Calculated properties

- Sc₂STe₂ (Cm): r2SCAN+D3(BJ) volume 26.8 Å3/atom
- D019 Fe3Ga (P63/mmc), spins parallel: LDA volume 11.0 Å3/atom [lab value: Fe3Ga (Pm-3m): volume 12.67 Å³/atom (diffraction)]